DFT results

With HSE06+D3(BJ), we obtain for zirconium(IV) sulfide (space group R-3m) (at 2 GPa) (remark: without LO-TO splitting) a highest-frequency Γ mode without LO–TO splitting of 351 cm⁻¹. Measurements on ZrS2 (P-3m1) at ambient pressure find a highest zone-centre phonon of 335 cm⁻¹ (Raman at room temperature).
Calculations on Cs2PbCl2At2 (space group I4/mmm) (-1% uniaxial strain along [110]) with DFT-LDA yield a calculated band-gap energy of 1.82 eV.